{"compound": "rhombohedral Na3ON3", "space_group": "R-3m, No. 166", "method": "r2SCANh", "computed minimum direct band gap [eV]": 3.73, "crystal density [g/cm3]": 2.16, "signed distance to the hull of all other phases (positive above) [meV per atom]": 53}
{"compound": "tetragonal LuOF", "space_group": "P4/nmm, No. 129", "method": "HSE06", "computed minimum direct band gap [eV]": 6.44}
{"compound": "monoclinic AlO2H", "space_group": "Cm, No. 8", "method": "PBE0", "computed minimum direct band gap [eV]": 8.49, "crystal density [g/cm3]": 3.46, "signed distance to the hull of all other phases (positive above) [meV per atom]": 32, "lab value": "AlO2H (diaspore, Pnma): density = 3.44 g/cm³ (298 K)"}
{"compound": "orthorhombic Cu2CsCl3", "space_group": "Cmcm, No. 63", "method": "HSE06", "computed minimum direct band gap [eV]": 3.70, "lab value": "Cu2CsCl3 (Cmcm): optical gap = 4.33 eV (film, 90 K, optical absorption)"}
{"compound": "CeTaO4", "space_group": "Cmc21", "method": "HSE06", "computed minimum direct band gap [eV]": 3.03}
{"compound": "Li2ZnSiO4", "space_group": "Pmn21", "method": "HSE06", "computed minimum direct band gap [eV]": 5.91}
{"compound": "orthorhombic CaTlI2Br", "space_group": "Cmcm, No. 63", "method": "HSE06", "computed minimum direct band gap [eV]": 4.54}
{"compound": "Cr2NbO6", "space_group": "P21", "method": "r2SCAN+U", "computed minimum direct band gap [eV]": 0.18}
{"compound": "rhombohedral ZrAlNa3Br10", "space_group": "R3m, No. 160", "method": "HSE06", "computed minimum direct band gap [eV]": 4.02}
{"compound": "monoclinic PdPoF4", "space_group": "C2, No. 5", "method": "HSE06", "computed minimum direct band gap [eV]": 1.70}
{"compound": "monoclinic Na2Cd(SO4)2·2H2O", "space_group": "P21/c, No. 14", "method": "r2SCAN+rVV10", "computed minimum direct band gap [eV]": 5.13}
{"compound": "tetragonal FeCa2LiN2", "space_group": "P42/mnm, No. 136", "method": "r2SCAN", "computed minimum direct band gap [eV]": 1.15}
{"compound": "cubic GaLiK2F6", "space_group": "Fm-3m, No. 225", "method": "HSE06", "computed minimum direct band gap [eV]": 8.88, "crystal density [g/cm3]": 3.48, "signed distance to the hull of all other phases (positive above) [meV per atom]": -21}
{"compound": "orthorhombic InMgBr3", "space_group": "Pnma, No. 62", "method": "HSE06", "computed minimum direct band gap [eV]": 2.88}
{"compound": "tetragonal AgRbS", "space_group": "I4/mmm, No. 139", "method": "HSE06", "computed minimum direct band gap [eV]": 2.94}
{"compound": "triclinic Al2Si2O9H4", "space_group": "P1, No. 1", "method": "HSE06", "computed minimum direct band gap [eV]": 7.17}
{"compound": "cubic Zn3MgTe4", "space_group": "P-43m, No. 215", "method": "HSE06", "computed minimum direct band gap [eV]": 2.37, "lab value": "Zn3MgTe4 (alloy, F-43m): band gap = 2.4 eV (UV-vis-NIR transmittance)"}
{"compound": "monoclinic CuBS3", "space_group": "P21/c, No. 14", "method": "HSE06", "computed minimum direct band gap [eV]": 2.22}
{"compound": "Tl3TaS4", "space_group": "I-43m", "method": "HSE06", "computed minimum direct band gap [eV]": 3.37, "lab value": "band gap = 2.7 eV (optical absorption edge)"}
{"compound": "orthorhombic TaNI2", "space_group": "Imm2, No. 44", "method": "HSE06", "computed minimum direct band gap [eV]": 0.92}
{"compound": "rhombohedral VCa2Cl6", "space_group": "R-3, No. 148", "method": "PBE", "computed minimum direct band gap [eV]": 1.73}
{"compound": "Cs4Hg2Pb9", "space_group": "I4mm", "method": "HSE06", "computed minimum direct band gap [eV]": 0.93}
{"compound": "AgTaO3", "space_group": "R-3c", "method": "HSE06", "computed minimum direct band gap [eV]": 3.57, "crystal density [g/cm3]": 9.20, "lab value": "AgTaO3 (perovskite type): density = 9.244 g/cm³ (X-ray cell volume)"}
{"compound": "trigonal SnNa2Se2", "space_group": "P-3m1, No. 164", "method": "HSE06", "computed minimum direct band gap [eV]": 1.85}